Calculated properties

When BaCF [#12] (biaxial ε∥ = -1.2%, (001) plane) is calculated with DFT-r2SCAN, the lattice parameter a is 7.622 Å, the length of lattice vector b is 4.330 Å, the unit cell dimension c is 7.753 Å, the crystal density is 4.384 g/cc, the mean nearest-neighbour distance is 2.196 Å and the minimum distance from Ba to its nearest neighbors is 2.667 Å.
When BiCuSeO (ZrCuSiAs type, P4/nmm) at ambient pressure is measured, the density is 8.9 g/cm³ (298 K, theoretical density from lattice parameters). When BiCuSeO (tetragonal ZrCuSiAs type, P4/nmm) at ambient pressure is measured, a = 3.919, c = 8.907 Å (300 K, powder XRD). When BiCuSeO [#129] (under 3 GPa pressure) is calculated with DFT-PBEsol, the lattice parameter a is 3.872 Å, the unit cell dimension c is 8.732 Å, the crystal density is 9.322 g/cc, the mean nearest-neighbour distance is 2.389 Å, the minimum distance from Se to its nearest neighbors is 2.466 Å and the longest Se bond length in the first coordination shell is 2.466 Å.
When Ti6Zn2AlIn3 [#107] is calculated with DFT-r2SCAN, the lattice parameter a is 4.117 Å, the unit cell dimension c is 24.37 Å, the crystal density is 6.348 g/cc and the mean nearest-neighbour distance is 2.822 Å.
When Cd4SSeTe2 [#160] (biaxial ε∥ = +1%, (0001) plane) is calculated with DFT-HSE06, the lattice parameter a is 4.490 Å, the unit cell dimension c is 43.31 Å, the crystal density is 5.376 g/cc, the mean nearest-neighbour distance is 2.686 Å, the minimum distance from Se to its nearest neighbors is 2.656 Å and the longest Se bond length in the first coordination shell is 2.711 Å.